At the r2SCAN+U level, Mn2O3(OH) in P21 shows a largest atomic moment of 3.23 μB, a magnetisation of 1.33 T, a size of the spin polarisation at Fermi level of 100 % and a lead of parallel spins over the best other order of 47 meV per magnetic atom.
According to DFT (r2SCAN), Pb3WO6 in P21/c has a volume of 15.3 Å³ per atom.
According to DFT (r2SCAN), CsCaCuC4 in I-4m2 has a volume of 24.7 Å³ per atom.
According to DFT (r2SCAN), LiCoPdF6 in R3 has a formation energy of -2.13 eV per atom.
According to DFT (r2SCAN), TlBaLaWO6 in F-43m has a net magnetic moment of 0.00 μB per atom.
According to DFT (PBE), ZrSi4C5 in R3m has a volume of 11.2 Å³ per atom.
At the hybrid DFT (HSE06) level, Tl2SnS3 in P21/m shows a computed band gap of 1.28 eV. In the lab, Tl2SnS3 (monoclinic, C2/m) shows a band gap of 1.44 eV.
According to r2SCAN+rVV10, LuOCl in P213 has a formation energy of -3.33 eV per atom. Measurements on LuOCl (R-3m) find a formation enthalpy of -976.9 kJ/mol (powder, average of published experimental values).
According to DFT (r2SCAN), Li4Ag3Ge in Pmmn has a density of 5.67 g/cm³, an energy above competing phases of 54 meV/atom, a cohesive energy of 2.54 eV/atom and a states at Fermi level of 0.27 per eV per atom.
According to DFT (r2SCAN), AlSb2O6 in P42/mnm has a density of 5.99 g/cm³, an energy above competing phases of 149 meV/atom, a cohesive energy of 4.75 eV/atom and a states at Fermi level of 0.21 per eV per atom.
At the r2SCAN+rVV10 level, LuAcS3 in Cmcm shows a formation energy of -2.49 eV per atom.
At the DFT (PBE) level, Na2Mn3Cl8 in R-3m shows a volume of 24.7 Å³ per atom. Experiment gives it a volume of 24.19 Å³/atom (diffraction).
At the DFT (r2SCAN) level, Mn2MoN3 in P63/mmc shows a net magnetic moment of 0.00 μB per atom.
According to DFT (PBE), MnAl2O4 spinel in Fd-3m has a volume of 10.1 Å³ per atom.
According to PBE0, double perovskite Ba2CdWO6 in Fm-3m has a volume of 14.6 Å³ per atom.
According to r2SCAN+U+rVV10, CoVO4 in I41md has a density of 5.26 g/cm³ and an energy above competing phases of 59 meV/atom.
According to DFT (PBE), B3O3N in R3m has a formation energy of -1.70 eV per atom.
According to diffusion Monte Carlo on cohesion (with LDA's fixed nodes, against r2SCAN+rVV10), alpha-KHF2 in I4/mcm has a correction by diffusion Monte Carlo to the cohesive energy of -0.05 eV per atom.
At the r2SCAN+U level, Tl7Ni2F11 in Imm2 shows a volume of 18.5 Å³ per atom.
According to r2SCAN+U, Ba6FeO7 in Immm has a largest atomic moment of 3.39 μB, a magnetisation of 0.00 T and a lead of parallel spins over the best other order of -75 meV per magnetic atom.
According to r2SCAN+rVV10, SnS in Ama2 has a computed least direct gap of 1.14 eV. Measurements on SnS (orthorhombic, Pnma) find a smallest direct gap of 1.3 eV (bulk).
According to PBE0, rhombohedral KAsF6 has a computed least direct gap of 8.88 eV, a density of 3.14 g/cm³ and an energy above competing phases of -232 meV/atom.
According to DFT (PBE), FeRu in P63/mmc has a volume of 12.8 Å³ per atom.
According to a fit to the RPA's screening (on r2SCAN's bands), NaAgI2 in Cmmm has an inverse range of the screening of 1.17 Å⁻¹.